formula, space group, system, measured, functional, remark, result
CaCo2SiGa, #107, fixed CaCo2SiSb cell, -, DFT (r2SCAN), -, softest optical mode frequency at q = 0 (negative if unstable) 149.9 cm^-1
9R Cu, -, -, -, MEAM (force field), -, energy relative to the face-centred cubic (fcc) structure 4.96 meV per atom
BaPb3S4, #65, +1.6% axial strain along [010] at fixed cross-section, -, DFT (r2SCAN), -, softest optical mode frequency at q = 0 (negative if unstable) -92.00 cm^-1
NbReSe2Te2, #156, -, -, optB88-vdW+SOC, -, theoretical VBM–CBM gap 0.00 eV
alpha-SnS, #62, biaxially strained by +1.2% in the (010) plane, "unstrained SnS (alpha-SnS, orthorhombic Pnma): band gap = 1.05 eV", hybrid DFT (HSE06), -, theoretical VBM–CBM gap 1.40 eV
TaNbV3, #8, -, -, vdW-DF-cx, -, DOS within ~0.4 eV of EF 1.488 states/eV per atom
Ag2ZnSiO4, Pc, -, volume = 12.98 Å³/atom (diffraction), DFT-PBEsol, -, cell volume per atom 12.8 Å^3/atom
K2TlIn3Br6, #5, -, -, rev-vdW-DF2, doubtful: it includes the strain energy of another functional's geometry, formation energy -1.25 eV per atom
Cr2Ni, #69, fixed Nb2Ni cell, -, DFT (LDA), -, DOS within ~0.2 eV of EF 1.780 states/eV per atom; mean Fermi velocity ⟨vF⟩ 1.858 10⁵ m/s
WPtAu, #129, -, -, HISS, -, theoretical VBM–CBM gap 0.00 eV
BaAlCuAs2, #119, -, -, hybrid DFT (HSE06), -, softest optical mode frequency at q = 0 (negative if unstable) 61.80 cm^-1
ScNi2In, Fm-3m, -, -, PET-OMat-S (machine-learned potential), without LO-TO splitting, ω_max(Γ) 241 cm^-1
PbHg4S4Se, #160, -, -, PBEsol+D3(BJ), doubtful: the gap is so narrow that the bands may be inverted, directional harmonic mean hole mass ⟨1/mh*⟩⁻¹ 0.677 m_0
WMoPt4, #123, uniaxial strain ε = +2.4% along [001], -, hybrid DFT (HSE06), doubtful, strain energy Es 7.105 meV per atom
ZnHgSeTe, P3m1, +3% biaxial strain in the (001) plane, -, Stillinger-Weber (force field), -, softest optical mode frequency at q = 0 (negative if unstable) 26.93 cm^-1
TeS2, #5, "+3.6% (100) biaxial strain, out-of-plane dimension fixed", -, r2SCAN+D4, -, strain energy Es 13.91 meV per atom; direction-averaged in-plane stress σip (positive for tension) 2.175 GPa
KNaCd2BiAs, Imm2, -, -, DFT (r2SCAN), -, density ρ 5.426 g/cc; average distance from each atom to its closest neighbor 3.032 Å; a 6.524 Å; lattice parameter b 6.617 Å; unit-cell edge length c 16.19 Å; average distance between Bi and its 4 nearest neighbours 3.032 Å
CoNi5, P-62m, -, -, DFT-PBEsol, -, compression modulus 232 GPa
LuCo2Ge2, #69, -, -, PBEsol+DMFT, -, max. long-lived d moment (PM state) 0.167 Bohr magnetons; maximum short-time (τ = 0) d-shell moment 1.401 Bohr magnetons; m*/m_band 1.319
NiAg5, Cmmm, -, -, DFT-PBEsol, -, cell volume per atom 15.6 Å^3/atom
LiI, #164, uniaxial strain ε = -0.5% along [1-100], unstrained LiI (Fm-3m): band gap = 6.4 eV, HSE06+D3, -, theoretical lowest direct band-gap energy E_dir 5.225 eV; strain energy Es 0.044 meV per atom; stress along the uniaxial loading direction (positive for tension) -0.062 GPa
Pd2CuAu, #123, -, -, EAM (force field), without LO-TO splitting, ω_max(Γ) 211 cm^-1
LiHfPdGa, #216, -, -, DFT-PBEsol, -, theoretical VBM–CBM gap 0.86 eV
Li6PO5I, F-43m, -, -, SevenNet-l3i5 (machine-learned potential), -, formation energy -2.09 eV per atom